Calculated properties

In experiments on CoAl2O4 (Fd-3m), the band gap is 3.9 eV (powder, nanostructure, diffuse reflectance). At the optB88-vdW level, cobalt blue (CoAl2O4) (-3.6% uniaxial strain parallel to [110]) shows a computed smallest direct gap of 0.869 eV. According to HSE06, O3-sodium cobalt oxide in R-3m (+3% uniaxial strain parallel to [1-100]) has a computed smallest direct gap of 4.206 eV.